DFT results

crystal  symmetry  system  experiment  functional  remark  result
Bi₆O₈S  R3̄, rhombohedral  -  -  Boltzmann equation in the hybrid HSE06  -  average frequency-normalised phonon broadening at 300 K at the HSE06 level 9.2 %
Nb5Te2  I4/mmm  -  -  DFT (r2SCAN)  -  width of the spectral range with hyperbolic behavior 0.00 eV; C* 3; color coordinate L* 78; a* 0.00; b* value 3; smallest principal value of ħω_p 1.72 eV
In₂SrP₂  P6₃/mmc, hexagonal  -  -  DFT (r2SCAN)  -  r2SCAN high-frequency relative permittivity 10.02
SrMg2Sb2  P-3m1  -  volume 29.96 Å³/atom (diffraction)  r2SCAN+rVV10  -  mean atomic volume 30.0 Å3/atom
InGa2Te3  C2/m  (20-1) surface  -  r2SCAN+rVV10  -  surface energy σ 0.12 J/m2
LuMoO4  P-1  -  -  an independent-particle absorption spectrum (r2SCAN, shifted to HSE06's gap)  -  computed absorption onset relative to the band gap 0.09 eV; refractive-index anisotropy at 589 nm 0.712; n at 589 nm 2.66
TbLa₃O₆  R3̄, rhombohedral  -  -  G₀W₀@r2SCAN  4f levels left out  offset of the lowest direct bandgap above the fundamental bandgap in one-shot GW before excitonic corrections 0.00 eV
MoV₇  R3̄m, rhombohedral  -  -  DFT (r2SCAN)  -  max. atomic moment 0.72 Bohr magnetons; volume magnetization μ_0M 0.00 T; unsigned degree of spin polarisation at E_F 0.00 %; energy of the lowest non-ferromagnetic order relative to the ferromagnetic state -9 meV per magnetic atom
SnIn₂ZnP₄  I4̄2m, tetragonal  -  -  r2SCAN+rVV10 with independent particles and HSE06's gap, at long wavelengths  -  independent-particle birefringence Δn in the long-wavelength limit 0.011; n(0) (IPA) 3.08
Pd3Pt2  I4/mmm  (107) surface  -  DFT-PBEsol  -  work function φ 5.39 eV
Al₈Fe₄Sc  I4/mmm, tetragonal  -  -  DFT (r2SCAN)  -  ρ 4.36 g/cc; signed distance to the hull of all other phases (positive above) -32 meV atom⁻¹; energy of cohesion 4.33 eV/atom; N(E_F) 0.45 per eV per atom
Li5AsS4Br2  Amm2  -  -  hybrid DFT (HSE06)  -  computed VBM–CBM gap 3.21 eV
cubic spinel V₂ZnO₄(310)  -  -  -  DFT (r2SCAN)  -  surface energy σ 1.67 J/m2
Lu6WO12  R-3  -  -  hybrid DFT (HSE06)  -  computed minimum direct band gap 4.37 eV
Zn₂GeS₄  I4̄2m, tetragonal  -  -  hybrid DFT (HSE06)  -  valence band complexity factor N_v*K* from HSE06 1.9; smallest principal hole effective mass (HSE06) 1.04 m₀; m_h* in the heaviest direction (HSE06) 1.16 m₀; HSE06 minimum direct VB1–VB2 splitting near the VBM 0.04 eV; assured p-type complexity factor at the HSE06 level 1.7; assured hole DOS mass m_dh calculated with the HSE06 hybrid functional 1.54 m₀
CuGaSiSe4  I-4  (121) surface  -  DFT (r2SCAN)  may be polar  surface energy σ 0.55 J/m2
Bi₂Y₃Te(110)  I4/mmm, tetragonal  -  -  DFT (r2SCAN)  -  surface energy σ 0.49 J/m2
GaDy₃S₆  Cmc2₁, orthorhombic  -  -  r2SCAN+rVV10  -  mean atomic volume 22.5 Å3/atom
CrBaN₂  P4/nmm, tetragonal  -  -  DFT (r2SCAN)  -  ρ 6.01 g/cc; signed distance to the hull of all other phases (positive above) 211 meV atom⁻¹; energy of cohesion 4.56 eV/atom; N(E_F) 0.41 per eV per atom
InHgNa(112̄2)  P6̄m2, hexagonal  -  -  DFT (r2SCAN)  -  surface energy σ 0.43 J/m2
La₃SbO₃  C2/m, monoclinic  -  volume 22.02 Å³/atom (293 K, diffraction)  r2SCANh  -  mean atomic volume 22.1 Å3/atom
HfTa3C4  Cmmm  wavelength: 633, thickness: 10  -  DFT-PBEsol  -  smallest principal value of ħω_p 6.45 eV; plasma frequency anisotropy ω_p,mid/ω_p,max along the principal axes 0.99; reflectance R at λ = 633 nm 55 %; −Re(ε)/Im(ε) at a wavelength of 633 nm 0.61; color coordinate L* 69; a* 11
PZT 75/25 (Pb₄Zr₃TiO₁₂)  P1, triclinic  carriers: holes  -  hybrid DFT (HSE06)  -  smallest principal hole effective mass (HSE06) 0.71 m₀; m_h* in the heaviest direction (HSE06) 1.06 m₀; assured hole DOS mass m_dh calculated with the HSE06 hybrid functional 0.95 m₀; valence band complexity factor N_v*K* from HSE06 2.9; assured p-type complexity factor at the HSE06 level 1.3; HSE06 minimum direct VB1–VB2 splitting near the VBM 0.47 eV
Al₅Fe  I4/mcm, tetragonal  -  -  DFT (r2SCAN)  -  plasma frequency anisotropy ω_p,mid/ω_p,max along the principal axes 0.80; solar absorptance of a flat surface 43 %; daylight transmittance at a film thickness of 10 nm 16 %; −Re(ε)/Im(ε) at a wavelength of 633 nm 0.00; reflectance R at λ = 633 nm 53 %; polarization-dependent reflectance difference (633 nm) 16 points
chalcopyrite BeSiAs₂  I4̄2d, tetragonal  temperature: 300, mass of: Be, mass: 69.7  -  Boltzmann equation in the hybrid HSE06, with Be's mass set to 69.7  -  relative coherence contribution to the lattice thermal conductivity at 300 K (BTE, HSE06, mass of one element modified) 0.00 %; four-phonon scattering fraction for heat-carrying phonons at 300 K (BTE, HSE06, one element's mass changed) 6.0 %; Λ_50% of κ_L accumulation (300 K, BTE, HSE06, one element's mass changed) 241.2 nm; κ_lat(300 K) along the a axis from the BTE with HSE06 force constants and mass substitution on one element 46.88 W/mK; lattice thermal conductivity along the b axis at 300 K from the Boltzmann transport equation in HSE06 with the atomic mass of one element changed 46.88 W/mK; lattice thermal conductivity along the c axis at 300 K (BTE, HSE06) with the atomic mass of one element altered 44.97 W/mK
FeY₆Si₂S₁₄  P3, trigonal  -  -  DFT (r2SCAN)  -  phonon mean free path at 50% cumulative lattice thermal conductivity at 300 K (BTE, r2SCAN) 15.4 nm; four-phonon (4ph) share of scattering among the phonons responsible for heat transport at 300 K from the Peierls–Boltzmann equation in r2SCAN 9.0 %
LaKSe₂  R3̄m, rhombohedral  -  -  DD-r2SCANH with spin-orbit coupling  -  computed VBM–CBM gap 3.58 eV
CaCu4In  F-43m  (110) surface  -  DFT (r2SCAN)  -  surface energy σ 1.25 J/m2
sodium trihydroxozincate (NaZn(OH)₃)  P4₂bc, tetragonal  start: r²SCAN  -  GW (G₀W₀@r2SCAN)  -  computed VBM–CBM gap 6.72 eV
Fe₄NaAs₂(0001)  R3̄m, rhombohedral  -  -  DFT (r2SCAN)  -  surface energy σ 0.50 J/m2
YB  R3̄m, rhombohedral  -  -  r2SCAN+rVV10  -  net transport spin polarization along the majority-spin direction 0.00 %; root-mean-square band velocity at E_F 3.48 10⁵ m/s; minimum plasma energy ħω_p over all directions 3.30 eV; ρ_0λ 11.8 10⁻¹⁶ Ω m²; resistivity–mean free path product along the most favorable axis 9.9 10⁻¹⁶ Ω m²; ρ × λ (worst-case axis) 19.0 10⁻¹⁶ Ω m²
LaMg2Ga4  Immm  (001) surface  -  DFT (r2SCAN)  -  work function φ 3.81 eV